DFT results

r2SCAN run on Ni4YP2 (space group P4_2/mnm) finished: calculated Eg = 0.00 eV
r2SCAN run on Al2AsP (space group P-4m2) finished: calculated Eg = 1.59 eV
r²SCAN+rVV10 run on Janus SnSeS (space group P3m1) finished: calculated Eg = 1.20 eV; vs measured: SnSeS (alloy, P-3m1): band gap 1.59 eV (nanostructure, diffuse reflectance)
r2SCAN run on MgLa2O4 (space group Cmce) finished: calculated Eg = 3.63 eV
r2SCAN run on Ru6Ca4O19 (space group I23) finished: calculated Eg = 0.60 eV
r2SCAN run on Ba2Cr3As2O2 (space group I4/mmm) finished: calculated Eg = 0.00 eV
r2SCAN run on ZrCs2O3 (space group Cmcm) finished: calculated Eg = 4.44 eV
r2SCAN run on δ′-Ti2N (space group I4_1/amd) finished: calculated Eg = 0.00 eV
r2SCAN run on EuBa2SbO6 (space group Fm-3m) finished: calculated Eg = 0.43 eV
r2SCAN run on Ag3SbO4 (space group P4122) finished: calculated Eg = 0.25 eV
r2SCAN run on YSeF (space group P21/m) finished: calculated Eg = 2.57 eV
r2SCAN run on Sn2CaSrO6 (space group Pmn2_1) finished: calculated Eg = 2.91 eV
r2SCAN run on SrLiP (space group P6_3/mmc) finished: calculated Eg = 1.74 eV
r²SCAN+rVV10 run on YMgScSe4 (space group Imma) finished: calculated Eg = 1.59 eV
r2SCAN run on ScBiS3 (space group R3c) finished: calculated Eg = 1.89 eV
r2SCAN run on PdNa2O3 (space group C2/m) finished: calculated Eg = 1.43 eV
r2SCAN run on ZnBeSe2 (space group I-42d) finished: calculated Eg = 3.15 eV
r2SCAN run on NbIrBa2O6 (space group Fm-3m) finished: calculated Eg = 1.70 eV
r2SCAN run on La5Ge2C2 (space group Pbam) finished: calculated Eg = 0.00 eV
r2SCAN run on CuNdSe2 (space group P2_1/c) (remark: 4f levels left out) finished: calculated Eg = 1.06 eV
r²SCAN+U run on clinopyroxene NaGe2VO6 finished: calculated Eg = 1.75 eV
r²SCAN+rVV10 run on SrNaP (space group P-62m) finished: calculated Eg = 1.75 eV
r²SCAN+rVV10 run on CsEuCl3 (space group Pm-3m) finished: calculated Eg = 1.01 eV; vs measured: CsEuCl3 (P4/mbm): optical gap 2.91 eV (powder, diffuse reflectance)
r2SCAN run on CdBeS2 (space group I-42d) finished: calculated Eg = 2.97 eV
r2SCAN run on BaSrO2 (space group P4/mmm) finished: calculated Eg = 2.62 eV
r2SCAN run on RuZr6Te2 (space group P-62m) finished: calculated Eg = 0.00 eV
r²SCAN+rVV10 run on Sn3CaSe4 (space group Cmmm) finished: calculated Eg = 0.00 eV
r2SCAN run on PdCaF5 (space group C2/c) finished: calculated Eg = 1.03 eV
r2SCAN run on Cu3Zn(OH)6Cl2 (space group R-3m) finished: calculated Eg = 1.41 eV
r2SCAN run on MgBaSiO4 (space group P6_3) finished: calculated Eg = 4.85 eV
r2SCAN run on AlSc2F9 (space group P-3m1) finished: calculated Eg = 7.14 eV
r2SCAN run on Sr3Hf2O7 (space group Ccce) finished: calculated Eg = 4.81 eV